DFT results

optB88-vdW//rev-vdW-DF2 run on Ta(HCl)NCl adsorbed on N-terminated ε-TaN(10-11) (remark: the same calculation in rev-vdW-DF2 missed its lab check; some starts fell apart, so it may be short-lived) finished: formation energy (against Ta(s), HCl(g), NH3(g) and H2(g)) = -3.56 eV
r2SCAN+rVV10//rev-vdW-DF2 run on AlB2-type vanadium diboride [P6/mmm] (remark: not checked against measurements) finished: energy of formation = -0.8 eV/atom; vs expt.: formation enthalpy = -203.7 kJ/mol (298 K, phase equilibria)